| Compound | Symmetry | Case | experiment | Method | Result |
|---|---|---|---|---|---|
| In₂₄Sn₅ | I-43m, no. 217 | - | - | r²SCAN | formation energy from the elements 0.04 eV/atom |
| Al₂S₆Zn₃ | R3, no. 146 | - | - | r²SCAN | mass of sulfur liberated in step 1 relative to initial sample mass 14.5 % |
| β-indium monoselenide | - | - | InSe (R3m): formation enthalpy = -118 kJ/mol (powder, 298 K, standard enthalpy from Barin's thermochemical tables) | r2SCAN+rVV10 | formation energy from the elements -0.65 eV/atom |
| NaNbS6 | Cc | - | - | AMSET (on r2SCAN's bands) | electron mobility μ_n in the solar cell 2.1 cm²/(V s); hole mobility μ_p in the solar cell 2.8 cm²/(V s) |
| Ag₄S₅Te | I4/m, no. 87 | - | - | the RPA on formation and cohesion (on r2SCAN's orbitals) | atomisation energy per atom within the random phase approximation (RPA) 2.64 eV/atom; energy of formation from the elements within the RPA 0.05 eV/atom |
| MgNi₂Si₂ | I4/mmm, no. 139 | (001) surface plane, no spin | - | r²SCAN | E_vac − E_F 3.42 eV |
| As₃Ge₂Hg₂P | C2, no. 5 | - | - | HSE | magnetization M 0.00 μB/atom |
| OsSbTe | P2₁/c, no. 14 | - | - | r²SCAN | formation energy from the elements -0.13 eV/atom |
| Mn7Co | Im-3m | - | - | r²SCAN | exothermicity of the N₂ uptake reaction 3.10 eV per molecule; N₂ mass uptake (step 1) 3.9 % |
| LaRhTe | F-43m | - | - | r²SCAN | atomic volume 25.5 Å³/atom |
| SrS2 | I4/mcm | (112) surface | - | r2SCAN+rVV10 | ionization potential (IP) 3.96 eV |
| Au₃Pd₄Y | Pmma, no. 51 | - | - | revTPSS | magnetization M 0.00 μB/atom |
| Cd4TeSe3 | Pmm2 | - | - | r2SCAN+rVV10 | mass density 5.66 g/cm³; energy relative to competing phases 8 meV/atom; cohesive energy of the solid 2.64 eV/atom |
| Al₂S₂Te | Cc, no. 9 | (010) surface plane | - | r²SCAN | surface energy 0.31 J/m² |
| Si₂ON₂ (disilicon dinitride oxide) | Cmc2₁, no. 36 | - | - | AFQMC on cohesion (against r2SCAN) | cohesive energy correction ΔE_coh from AFQMC 0.05 eV/atom |
| N₈Sc₃Ti₅ | R-3m, no. 166 | - | - | r²SCAN | computed band gap E_g 0.00 eV |
| C₄NbZr₃ | R-3m, no. 166 | - | - | r²SCAN | bulk elastic modulus 250 GPa |
| HgP | C2/m, no. 12 | - | - | r²SCAN | bulk elastic modulus 29 GPa |
| Mn₂Rh | Cmcm, no. 63 | (010) surface plane | - | r²SCAN | surface energy 2.00 J/m² |
| HgMg₄Se₅ | R3m, no. 160 | - | - | G0W0 from r2SCAN | smallest vertical quasi-particle gap at the G₀W₀ level with an r²SCAN reference 2.02 eV; direct QP gap minus fundamental QP gap (G_0W_0 from r2SCAN) 0.00 eV |
| MgP₂ | Pna2₁, no. 33 | - | - | r²SCAN | magnetization M 0.00 μB/atom |
| As₃Ca | P-1, no. 2 | (1-10) surface plane | - | r2SCAN+rVV10 | surface energy 0.70 J/m² |
| NaZn2GaSe4 | I-42m | - | - | HSE | computed direct band gap 2.43 eV; computed energy gap including spin-orbit interaction 2.33 eV |
| Al₃Mn₄Ti₂ | P-3m1, no. 164 | - | - | r²SCAN | atomic volume 14.2 Å³/atom |
| CrF₆Ga | R-3, no. 148 | - | - | r2SCAN+U | maximum on-site magnetic moment 2.42 Bohr magnetons; J_s 0.38 T; E(lowest non-FM order) − E(FM) 1 meV per magnetic atom |
| CdPtTeO6 | P-31c | - | - | r2SCAN+rVV10 | computed band gap E_g 2.07 eV |
| Ag₂Al₂STe₃ | C2, no. 5 | - | - | r²SCAN | formation energy from the elements -0.53 eV/atom |
| Ba₃O₇RuSn | Cmcm, no. 63 | - | - | r²SCAN | mass density 6.84 g/cm³; energy relative to competing phases 33 meV/atom; cohesive energy of the solid 5.31 eV/atom |
| Si2N3H | Cmc21 | - | - | HSE | computed band gap E_g 6.68 eV |
| Fe₇Ni₅ | C2/m, no. 12 | - | - | r²SCAN | shear modulus of elasticity 39 GPa; E 110 GPa |
| Mg₂SiO₄ (magnesium orthosilicate) | Fd-3m, no. 227 | - | formation enthalpy = -2133 kJ/mol (γ, 298 K) | r²SCAN | formation energy from the elements -3.02 eV/atom |
| Fe6Si2B | P-62m | (11-20) surface | - | r²SCAN | surface energy 2.37 J/m² |